Relaxed structures from a DFT study of SnO2 (P42/mnm) with I on 1.04% of the O sites (5.7×10²⁰ cm⁻³); periodic array of neutral dopants, at the undoped r2SCAN lattice

They can include metastable forms, forms that only their symmetry keeps from distorting, and reference structures, such as a clean host or a free molecule. Many lattices were held, and may come from another functional.

A doped cell (1 I, 95 O and 48 Sn atoms), relaxed in r2SCAN on the undoped crystal's lattice:
144
Lattice="-9.5187 9.5187 0 -9.5187 -9.5187 0 9.5187 0 9.6027" pbc="T T T"
O -10.925 -6.251 0
O -6.211 -6.131 0
Sn -14.304 -4.716 0
Sn -9.506 -4.749 0
O -12.82 -3.304 0
O -8.044 -3.317 0
O -15.693 -1.478 0
O -10.974 -1.452 0
O -6.199 -1.485 0
Sn -0.516 -0.179 0
Sn -14.205 0.008 0
Sn -9.515 0 0
Sn -4.764 -0.02 0
I -17.3 0.941 0
O -8.052 1.448 0
O -3.259 1.407 0
O -12.772 1.451 0
O -11.006 3.326 0
O -6.208 3.324 0
Sn -9.538 4.749 0
Sn -14.269 4.766 0
O -12.864 6.158 0
O -8.07 6.192 0
O -11.176 7.849 0
O -8.551 -5.648 1.62
O -5.693 -3.864 1.639
O -10.437 -3.841 1.596
Sn -11.893 -2.386 1.591
Sn -7.137 -2.385 1.609
O -3.844 -0.956 1.606
O -13.347 -0.933 1.609
O -8.594 -0.938 1.593
O -10.436 0.933 1.595
O -5.668 0.931 1.588
O -1.033 0.884 1.647
Sn -11.897 2.382 1.615
Sn -7.129 2.388 1.577
Sn -2.412 2.411 1.606
O -13.39 3.812 1.637
O -8.6 3.831 1.594
O -3.844 3.855 1.577
O -10.469 5.665 1.612
O -5.695 5.705 1.606
Sn -7.18 7.133 1.601
O -8.791 8.445 1.604
Sn -2.46 -2.474 1.667
O -15.023 1.079 1.65
Sn -6.946 -6.89 1.794
O -8.067 1.434 3.144
Sn -9.521 -4.743 3.215
O -8.055 -3.303 3.217
O -1.494 -1.456 3.21
O -10.965 -1.447 3.178
O -6.21 -1.449 3.2
Sn -14.258 0.008 3.215
Sn -9.522 -0.002 3.187
Sn -4.754 0.005 3.196
Sn 0.012 -0.011 3.208
O -12.774 1.438 3.233
O -3.321 1.475 3.203
O 1.503 1.475 3.212
O -10.974 3.317 3.207
O -6.218 3.308 3.175
O -1.435 3.303 3.183
Sn -9.512 4.757 3.201
Sn -4.762 4.769 3.186
O -8.047 6.192 3.217
O -3.289 6.214 3.185
O -6.268 8.131 3.165
Sn -4.72 -4.724 3.257
O -3.303 -3.317 3.272
O -6.17 -6.124 3.41
Sn -7.174 2.339 4.722
O -3.802 -5.666 4.839
O -10.439 -3.824 4.803
O -5.648 -3.777 4.838
O -0.921 -3.824 4.799
Sn -11.877 -2.356 4.766
Sn -7.128 -2.36 4.811
Sn -2.359 -2.356 4.837
Sn 2.391 -2.36 4.792
O -8.593 -0.921 4.79
O -3.844 -0.936 4.802
O 0.926 -0.921 4.812
O -10.414 0.934 4.806
O -5.685 0.925 4.786
O -0.895 0.934 4.796
O 3.834 0.925 4.816
Sn -11.877 2.385 4.814
Sn -2.359 2.385 4.788
O -8.61 3.812 4.794
O 0.909 3.812 4.808
O -3.802 3.853 4.763
O -5.648 5.742 4.765
O -3.844 8.583 4.8
Sn 2.345 2.339 4.881
O -6.17 3.395 6.193
Sn -4.72 4.795 6.345
O -3.303 6.202 6.33
O -3.321 -8.043 6.4
O -6.218 -6.211 6.428
O -1.435 -6.216 6.42
Sn -4.762 -4.75 6.417
Sn -0.002 -4.743 6.388
O -8.047 -3.326 6.386
O -3.289 -3.304 6.418
O 1.464 -3.303 6.386
O -11.012 -1.456 6.393
O -6.268 -1.388 6.438
O -1.446 -1.447 6.425
O 3.309 -1.449 6.403
Sn -9.506 -0.011 6.395
Sn -4.739 0.008 6.388
Sn -0.004 -0.002 6.416
Sn 4.765 0.005 6.406
O -3.255 1.438 6.369
O -8.015 1.475 6.39
O -1.456 3.317 6.396
Sn 0.006 4.757 6.402
O 1.452 1.434 6.458
Sn -6.946 2.628 7.809
Sn -2.46 7.045 7.936
O -1.033 -8.635 7.956
Sn -2.412 -7.107 7.997
O -3.844 -5.664 8.025
O 0.968 -5.648 7.982
O 3.825 -3.864 7.963
O -5.695 -3.814 7.997
O -0.918 -3.841 8.007
Sn -7.18 -2.386 8.002
Sn -2.374 -2.386 8.012
Sn 2.382 -2.385 7.994
O -8.791 -1.074 7.999
O 5.675 -0.956 7.996
O -3.829 -0.933 7.994
O 0.924 -0.938 8.01
O -0.917 0.933 8.008
O 3.851 0.931 8.015
O -5.505 1.079 7.953
Sn -2.378 2.382 7.988
Sn 2.389 2.388 8.026
O -3.871 3.812 7.966
O 0.919 3.831 8.009
O -0.95 5.665 7.991

A doped cell (1 I, 95 O and 48 Sn atoms), relaxed in r2SCAN on the undoped crystal's lattice:
144
Lattice="-9.5187 9.5187 0 -9.5187 -9.5187 0 9.5187 0 9.6027" pbc="T T T"
I -8.144 -8.144 0
O -10.904 -6.259 0
O -6.16 -6.16 0
Sn -4.751 -4.751 0
Sn -14.268 -4.749 0
Sn -9.487 -4.745 0
O -3.363 -3.363 0
O -12.821 -3.302 0
O -8.046 -3.296 0
O -1.7 -1.7 0
O -10.971 -1.452 0
O -6.194 -1.492 0
O -15.777 -1.385 0
Sn -0.383 -0.383 0
Sn -14.263 0.032 0
Sn -9.516 0.002 0
Sn -4.769 -0.021 0
O -3.306 1.437 0
O -12.814 1.473 0
O -8.062 1.457 0
O -11.011 3.324 0
O -6.199 3.319 0
Sn -9.54 4.75 0
O -8.082 6.212 0
O -8.474 -5.574 1.647
O -10.441 -3.844 1.593
Sn -11.898 -2.38 1.585
Sn -7.137 -2.384 1.614
O -3.854 -0.96 1.61
O -13.363 -0.922 1.593
O -8.59 -0.929 1.593
O -1.063 0.782 1.607
O -10.448 0.928 1.593
O -5.681 0.921 1.59
O -15.093 1.045 1.647
Sn -11.903 2.382 1.614
Sn -7.129 2.39 1.573
Sn -2.386 2.367 1.597
O -8.597 3.838 1.59
O -3.815 3.842 1.585
O -10.478 5.665 1.61
O -5.677 5.704 1.585
Sn -7.151 7.132 1.597
O -8.737 8.455 1.607
O -5.702 -3.875 1.65
Sn -2.479 -2.479 1.676
O -13.394 3.817 1.65
Sn -6.875 -6.875 1.832
O -8.078 1.441 3.135
Sn -9.516 -4.741 3.213
O -8.067 -3.278 3.231
O -6.206 -1.453 3.206
O -1.476 -1.476 3.211
O -10.964 -1.445 3.169
Sn -14.259 0.003 3.213
Sn -9.522 -0.004 3.186
Sn -4.757 0.006 3.199
Sn 0.003 0.003 3.2
O -12.797 1.451 3.231
O -3.32 1.471 3.204
O 1.498 1.498 3.213
O -10.972 3.313 3.206
O -6.213 3.306 3.166
O -1.4 3.266 3.168
Sn -9.513 4.761 3.199
Sn -4.753 4.766 3.175
O -8.047 6.199 3.204
O -3.293 6.226 3.18
O -6.253 8.119 3.168
Sn -4.713 -4.713 3.274
O -3.307 -3.307 3.287
O -6.132 -6.132 3.46
Sn -7.183 2.336 4.708
O -3.777 3.87 4.75
O -5.649 5.741 4.75
Sn -2.357 -7.131 4.817
O -0.928 -3.834 4.803
Sn -11.87 -2.351 4.758
Sn -7.131 -2.357 4.817
Sn -2.351 -2.351 4.845
Sn 2.388 -2.357 4.785
O -8.59 -0.906 4.802
O -3.834 -0.928 4.803
O 0.929 -0.906 4.801
O -10.424 0.929 4.802
O -5.695 0.917 4.787
O -0.906 0.929 4.801
O 3.823 0.917 4.815
Sn -2.357 2.388 4.785
O -8.602 3.823 4.787
O 0.917 3.823 4.815
O -0.928 5.685 4.799
O -3.834 8.591 4.799
O -3.777 -5.649 4.853
O -5.649 -3.777 4.853
Sn 2.336 2.336 4.895
O -6.132 3.387 6.143
Sn -4.713 4.806 6.328
O -3.307 6.211 6.316
O -3.32 -8.047 6.399
O -1.4 -6.253 6.435
O -6.213 -6.213 6.437
Sn -4.753 -4.753 6.428
Sn 0.003 -4.741 6.39
O -8.047 -3.32 6.399
O -3.293 -3.293 6.422
O 1.451 -3.278 6.372
O -10.994 -1.476 6.392
O 3.313 -1.453 6.397
O -6.253 -1.4 6.435
O -1.445 -1.445 6.433
Sn -9.516 0.003 6.402
Sn -4.741 0.003 6.39
Sn -0.004 -0.004 6.416
Sn 4.761 0.006 6.404
O -8.021 1.498 6.39
O -3.278 1.451 6.372
O -1.453 3.313 6.397
Sn 0.006 4.761 6.404
O 1.441 1.441 6.468
Sn -6.875 2.644 7.771
Sn -2.479 7.04 7.926
O -1.063 -8.737 7.995
Sn -2.386 -7.151 8.006
O -3.815 -5.677 8.018
O 1.045 -5.574 7.956
O 3.817 -3.875 7.953
O -5.677 -3.815 8.018
O -0.922 -3.844 8.01
Sn -7.151 -2.386 8.006
Sn -2.38 -2.38 8.018
Sn 2.382 -2.384 7.989
O -8.737 -1.063 7.995
O 5.665 -0.96 7.992
O -3.844 -0.922 8.01
O 0.928 -0.929 8.009
O -0.929 0.928 8.009
O 3.838 0.921 8.012
O -5.574 1.045 7.956
Sn -2.384 2.382 7.989
Sn 2.39 2.39 8.03
O -3.875 3.817 7.953
O 0.921 3.838 8.012
O -0.96 5.665 7.992
